{"formula": "TlSnF3", "sg": "Pm-3m", "xc": "SevenNet-l3i5 (machine-learned potential)", "energy of formation [eV/atom]": -2.05}
{"formula": "WMo3Te8", "sg": "Pm, monoclinic", "case": "(001) in-plane biaxial strain of +3%", "xc": "PBE+D3(BJ)", "density of states within about 0.4 eV of the Fermi level [states/eV per atom]": 0.384, "energy relative to the unstrained cell [meV/atom]": 20.55, "mean in-plane stress, positive in tension [GPa]": 4.531}
{"formula": "PtLiSi", "sg": "F-43m, cubic", "xc": "PBEsol", "density of states within about 0.2 eV of the Fermi level [states/eV per atom]": 0.435, "mean Fermi velocity [10⁵ m/s]": 8.396}
{"formula": "Pb2TiSnO6", "sg": "P4mm, tetragonal", "xc": "PBEsol", "theoretical band gap [eV]": 1.66}
{"formula": "WRu2", "sg": "Fd-3m, cubic", "case": "using the NbRu2 cell parameters", "xc": "PBE", "mean distance to the nearest neighbour [Å]": 2.693, "mean distance from the W site to its 16 nearest neighbours [Å]": 3.019}
{"formula": "Ge3Si2", "sg": "R3m", "xc": "PET-OMat-S (machine-learned potential)", "energy of formation [eV/atom]": 0.02}
{"formula": "Mo2Re2ZnAl", "sg": "Cm, monoclinic", "case": "(100) in-plane biaxial strain of +1.2%", "xc": "PBEsol", "density of states within about 0.2 eV of the Fermi level [states/eV per atom]": 0.576, "energy relative to the unstrained cell [meV/atom]": 4.186, "mean in-plane stress, positive in tension [GPa]": 3.864}
{"formula": "In4TeSeS2", "sg": "P3m1, trigonal", "case": "ε_biax = +3% in the (0001) plane, all other strains zero", "xc": "PBE+D3(BJ)", "energy relative to the unstrained cell [meV/atom]": 12.45, "mean in-plane stress, positive in tension [GPa]": 2.124}
{"formula": "cubic zirconium dioxide", "case": "at a pressure of 3 GPa", "xc": "PBE", "theoretical band gap [eV]": 3.33, "experiment": "ZrO2 (cubic fluorite, Fm-3m) at ambient pressure: band gap 5.8 eV (indirect)"}
{"formula": "PbCa2F6", "sg": "P-3m1, trigonal", "xc": "HSE03", "theoretical smallest direct gap [eV]": 6.082}
{"formula": "Hf4Zr2CP5", "sg": "Cm", "xc": "r2SCAN", "volume [Å³/atom]": 17.1}
{"formula": "TaWN2", "sg": "P3m1, trigonal", "case": "+1% strain applied along the [0001] axis", "xc": "LDA", "volume [Å³/atom]": 12.0}
{"formula": "RuCoAl2", "sg": "P4/mmm, tetragonal", "xc": "PBEsol", "density of states within about 0.2 eV of the Fermi level [states/eV per atom]": 0.588, "mean Fermi velocity [10⁵ m/s]": 3.834, "shear modulus (Hill average) [GPa]": 117.4, "Young's modulus (Hill average) [GPa]": 295.4, "elastic constant C11 [GPa]": 321.0, "elastic constant C12 [GPa]": 135.8}
{"formula": "CsAlSeTe", "sg": "Fmmm, orthorhombic", "case": "+3% strain applied along the [010] axis", "xc": "PBE", "mean electron mass [m_e]": 0.46}
{"formula": "Na2ZnGe", "sg": "Cmcm, orthorhombic", "case": "strained +1.2% in shear between [010] and [100]", "xc": "PBE", "energy relative to the unstrained cell [meV/atom]": 0.157, "shear stress [GPa]": 0.121}
{"formula": "Li3SiC2", "sg": "Imm2", "xc": "PET-MAD-S 1.6 (machine-learned potential)", "volume [Å³/atom]": 15.1}
{"formula": "BiGe2InTe5", "sg": "P3m1, trigonal", "xc": "r2SCAN", "remark": "doubtful: it includes the strain energy of another functional's geometry", "energy of formation [eV/atom]": -0.17}
{"formula": "silver tetrachloroaluminate", "sg": "P-42c, tetragonal", "xc": "PBE", "energy of formation [eV/atom]": -1.27}
{"formula": "CdSiCS", "sg": "P3m1", "xc": "GW (G0W0@PBE)", "theoretical smallest direct gap [eV]": 1.681}
{"formula": "TiSiC2", "sg": "P3m1, trigonal", "xc": "PBEsol", "volume [Å³/atom]": 11.6}
{"formula": "NaY2Zn8In", "sg": "Pmm2", "case": "+0.8% uniaxial strain along [001]", "xc": "PBE", "density of states within about 0.4 eV of the Fermi level [states/eV per atom]": 0.484, "energy relative to the unstrained cell [meV/atom]": 0.306, "uniaxial stress, positive in tension [GPa]": 0.652}
{"formula": "fcc cobalt", "xc": "PBE", "elastic constant C12 [GPa]": 170.5, "elastic constant C44 [GPa]": 142.8, "largest spin moment on one atom [μB]": 1.680, "transverse speed of sound in a polycrystal [km/s]": 3.355, "elastic Debye temperature [K]": 502.8, "experiment": "C12 160 GPa (298 K), C44 92 GPa (298 K), Debye temperature 410 K (cubic); Co (P63/mmc): transverse speed of sound 3.04 km/s (polycrystal); Co (cubic close-packed (fcc), nanocrystalline, Fm-3m): ordered moment 1.8 μB (film, 21.6 nm, for Co, 300 K, SQUID magnetometry)"}
{"formula": "Ti3Co20B6", "sg": "Fm-3m, cubic", "xc": "PBE", "lattice constant a [Å]": 10.48, "experiment": "a = 10.526 Å (298 K)"}
{"formula": "SnSi4CGe4", "sg": "Cm, monoclinic", "case": "ε_biax = +1.6% in the (001) plane, all other strains zero", "xc": "GFN1-xTB (tight binding)", "density of states within about 0.2 eV of the Fermi level [states/eV per atom]": 0.082}
{"formula": "Ge2SiN4", "sg": "P21/m, monoclinic", "case": "(001) in-plane biaxial strain of +1.5%", "xc": "PBE", "mean electron mass [m_e]": 0.31}
{"formula": "LuMn2AlAs", "sg": "I4mm, tetragonal", "xc": "r2SCAN", "net moment [μB/atom]": 0.95}
{"formula": "W2TiVSe8", "sg": "Cmm2, orthorhombic", "xc": "LAK", "density of states within about 0.4 eV of the Fermi level [states/eV per atom]": 0.553}
{"formula": "AlZn", "sg": "P4/mmm", "xc": "LDA", "remark": "without LO-TO splitting", "top optical phonon [cm-1]": 197}
{"formula": "Sr4GdGa9", "sg": "R-3m", "xc": "PBE+U", "net moment [μB/atom]": 0.56}
{"formula": "MgO", "sg": "Fm-3m", "xc": "HSE06", "theoretical smallest direct gap [eV]": 6.500, "experiment": "band gap 7.8 eV (magnesia)"}
{"formula": "RuSe2", "sg": "Pa-3", "xc": "PBE+D3(BJ)", "shear modulus (Hill average) [GPa]": 100.2, "Young's modulus (Hill average) [GPa]": 246.8, "elastic constant C11 [GPa]": 335.0, "elastic constant C12 [GPa]": 62.50, "elastic constant C44 [GPa]": 81.37}
{"formula": "Zn2SeTe", "sg": "P3m1, trigonal", "xc": "PBEsol", "hole mass (harmonic mean over directions) [m_e]": 0.205, "shear modulus (Hill average) [GPa]": 25.24, "Young's modulus (Hill average) [GPa]": 65.82, "elastic constant C11 [GPa]": 91.28, "elastic constant C12 [GPa]": 41.31}